How well do first-principles methods describe CsSm2Ag3Te5 (Cmcm)?

### Volume
| source | value | notes |
|---|---|---|
| r2SCAN+rVV10 | 31.41 Å³/atom | calculated |
| experiment | 31.54 Å³/atom | 293 K, diffraction |